First-principles data

HISS predicts that GaRh2Zr (I4/mmm) has a lowest optical phonon frequency at Γ (imaginary shown as negative) of 151.2 cm^-1.
rev-vdW-DF2 predicts that WMoS4 (P-6m2) (-3% uniaxial strain along [11-20]) has a calculated Eg^dir of 1.645 eV. Experimentally, unstrained Mo0.5W0.5S2 (alloy, 2H, P63/mmc) has a smallest direct gap of 1.94 eV (80 K, reflectance spectroscopy).